{"compound": "RuCoPtAg", "space_group": "Pmmm, orthorhombic", "system": "at 3 GPa", "method": "DFT-PBEsol", "atomic volume [Å³ per atom]": 13.8}
{"compound": "w-boron nitride", "system": "-1% uniaxial strain along [11-20]", "method": "non-SCC DFTB (tight binding)", "atomic volume [Å³ per atom]": 6.3, "experiment": "unstrained BN (F-43m): volume = 5.91 Å³/atom (diffraction)"}
{"compound": "W2Ti", "space_group": "I4/mmm", "method": "SevenNet-0 (machine-learned potential)", "atomic volume [Å³ per atom]": 15.9}
{"compound": "PbSrHfTiO₆", "space_group": "F4̄3m, cubic", "method": "MACE-MPA-0 (machine-learned potential)", "atomic volume [Å³ per atom]": 13.3}
{"compound": "GaAlSb₂", "space_group": "Cm, monoclinic", "system": "+1.5% uniaxial strain along [010]", "method": "DFT-r2SCAN", "atomic volume [Å³ per atom]": 29.4}
{"compound": "HfZr₂NbO₈", "space_group": "Amm2, orthorhombic", "method": "SevenNet-l3i5 (machine-learned potential)", "atomic volume [Å³ per atom]": 11.5}
{"compound": "NaGaF₄", "space_group": "R3̄m, rhombohedral", "method": "DFT-PBEsol", "atomic volume [Å³ per atom]": 11.2}
{"compound": "high-temperature clinoenstatite (magnesium metasilicate)", "system": "+2% uniaxial strain along [001]", "method": "DFT-PBE", "atomic volume [Å³ per atom]": 11.4, "experiment": "unstrained MgSiO3 (Pbca): volume = 10.42 Å³/atom (diffraction)"}
{"compound": "enargite-type copper thiophosphate", "method": "DFT-r2SCAN", "atomic volume [Å³ per atom]": 17.1, "experiment": "volume = 17.52 Å³/atom (diffraction)"}
{"compound": "In₇GaAs₈", "space_group": "Pm, monoclinic", "system": "-1.5% biaxial strain in the (001) plane", "method": "DFT-PBE", "atomic volume [Å³ per atom]": 28.6}
{"compound": "PdCoB", "space_group": "Fmmm, orthorhombic", "method": "DFT-PBE", "atomic volume [Å³ per atom]": 10.5}
{"compound": "Nd2CuO4-type La₂PdO₄", "method": "DFT-PBEsol", "atomic volume [Å³ per atom]": 14.3, "experiment": "volume = 14.82 Å³/atom (diffraction)"}
{"compound": "10H-ZnS", "space_group": "P63mc", "system": "-3% biaxial strain in the (10-10) plane", "method": "PET-OMat-S (machine-learned potential)", "atomic volume [Å³ per atom]": 19.5, "experiment": "unstrained ZnS (10-layer polytype, P63mc): volume = 19.76 Å³/atom (diffraction)"}
{"compound": "β1-NiZn", "space_group": "P4/mmm", "method": "DFT (LDA)", "atomic volume [Å³ per atom]": 11.1, "experiment": "volume = 12.19 Å³/atom (diffraction)"}
{"compound": "GeSi₃C₃Sn", "space_group": "P3m1, trigonal", "method": "MACE-MPA-0 (machine-learned potential)", "remark": "doubtful: it relaxed to a cell whose proportions differ from the given one's by over 8%", "atomic volume [Å³ per atom]": 14.3}
{"compound": "LuBa₂Cu₃O₆", "space_group": "P4/mmm, tetragonal", "system": "-0.8% biaxial strain in the (001) plane", "method": "DFT-PBEsol", "atomic volume [Å³ per atom]": 14.1, "experiment": "unstrained LuBa2Cu3O6 (P4/mmm): volume = 14.55 Å³/atom (diffraction)"}
{"compound": "MnCo2Ni", "space_group": "Pmma", "system": "+1% uniaxial strain along [010]", "method": "DFT-PBE", "atomic volume [Å³ per atom]": 11.1}
{"compound": "eskolaite (chromia)", "system": "+2.25% uniaxial strain along [11-20]", "method": "DFT-PBEsol", "atomic volume [Å³ per atom]": 9.4, "experiment": "unstrained Cr2O3 (R-3c): volume = 9.65 Å³/atom (diffraction)"}
{"compound": "SrInVO4", "space_group": "I4mm", "system": "at 5 GPa", "method": "DFT-r2SCAN", "atomic volume [Å³ per atom]": 12.6}
{"compound": "PbSrTi2O6", "space_group": "P4/mmm", "method": "DFT-r2SCAN", "atomic volume [Å³ per atom]": 12.1}
{"compound": "Ta₆GeSi", "space_group": "Pm3̄, cubic", "system": "-1% biaxial strain in the (001) plane", "method": "MACE-MPA-0 (machine-learned potential)", "atomic volume [Å³ per atom]": 16.2}
{"compound": "hcp nickel", "space_group": "P6₃/mmc, hexagonal", "system": "-1.6% uniaxial strain along [1-100]", "method": "MEAM (force field)", "atomic volume [Å³ per atom]": 10.9, "experiment": "unstrained Ni (Fm-3m): volume = 10.94 Å³/atom (diffraction)"}
{"compound": "Sn2LaNbO6", "space_group": "C2/m", "method": "AM05", "atomic volume [Å³ per atom]": 15.6}
{"compound": "SrMgCuAs₂", "space_group": "P3m1, trigonal", "method": "MACE-MPA-0 (machine-learned potential)", "atomic volume [Å³ per atom]": 23.5}
{"compound": "wurtzite cadmium sulfide", "method": "PET-OMat-S (machine-learned potential)", "atomic volume [Å³ per atom]": 26.2, "experiment": "volume = 25.12 Å³/atom (diffraction)"}
{"compound": "SrHfSb2Te2", "space_group": "P4mm", "system": "-1.5% biaxial strain in the (100) plane", "method": "DFT-PBEsol", "atomic volume [Å³ per atom]": 27.2}
{"compound": "Zr₂PtNiSn₂", "space_group": "R3m, rhombohedral", "method": "DFT-PBEsol", "atomic volume [Å³ per atom]": 20.0}
{"compound": "ZrTaWN₃", "space_group": "P3m1, trigonal", "system": "at 20 GPa", "method": "DFT-r2SCAN", "atomic volume [Å³ per atom]": 10.3}
{"compound": "Sc4InN5", "space_group": "R-3m", "system": "-0.8% biaxial strain in the (0001) plane", "method": "DFT-PBEsol", "atomic volume [Å³ per atom]": 11.3}
{"compound": "Hf₄CN₃", "space_group": "R3̄m, rhombohedral", "method": "DFT-PBEsol", "atomic volume [Å³ per atom]": 11.6}
{"compound": "NbTiSi₂", "space_group": "Cmmm, orthorhombic", "method": "DFT (LDA)", "atomic volume [Å³ per atom]": 14.7}
{"compound": "Au9Ag2CuIn3", "space_group": "P3m1", "system": "at 4 GPa", "method": "DFT-PBE", "atomic volume [Å³ per atom]": 19.9}